Computed values

PBE predicts that the (001) surface of LaNb3Mo (space group P4/nmm) has a work function of 2.69 eV.

r2SCAN+rVV10 predicts that TlScS2 (thallium scandium sulfide) (space group P3m1) has a density of 5.26 g/cm³ and a cohesive energy of 4.70 eV/atom.

r2SCAN+rVV10 predicts that the (331) surface of AuInGa (space group F-43m) has a surface energy of 0.90 J/m2.

the study of a defect (r2SCAN, against HSE06's band edges) gives a scandium-on-zirconium substitution in bixbyite-type Zr2ON2 (space group Ibca) a defect's formation energy in mid-gap, under the growth that favours it of 1.12 eV.

VASP (PBEsol with hybrid band edges) predicts that Mg-doped CuAlS2 (10^18.8 cm⁻³) grown at 650 °C with an anion share of 1 and a Cu share of 0.75 has a log10 of the holes per cm³ of 14.03, a log10 of the compensating charge per cm³ of 18.63 and a supersaturation of -0.135 eV.

r2SCAN+U gives YFeO3 (space group P63/mmc) a formation energy of -2.83 eV/atom.

HSE06 predicts that BaAl2O(BO3)2 (space group R32) has a theoretical band gap of 6.41 eV. When it is measured, the optical gap is 6.19 eV.

Our DFT code (PBEsol) predicts that Si: silicon with 2 B added and 4 Si removed, in charge state −1, structure 4ae538 has an energy from the start of -0.26 eV.

r2SCAN+D4 predicts that BiAgSbTe4 (space group R3m) has a volume of 30.7 Å³/atom.

r2SCAN gives LaPd2Zn2 intermetallic (space group I4/mmm) a volume of 19.4 Å³/atom.

RPBE gives Pt3Sn/Ag(111) at +1.5% strain, 110 °C a lowest exchange energy with the second layer of 0.03 eV.

r2SCAN predicts that Ba2PdTl intermetallic (space group Fm-3m) has a density of 7.18 g/cm³, an energy above competing phases of 188 meV/atom, a cohesive energy of 2.94 eV/atom and a states at Fermi level of 1.01 per eV per atom.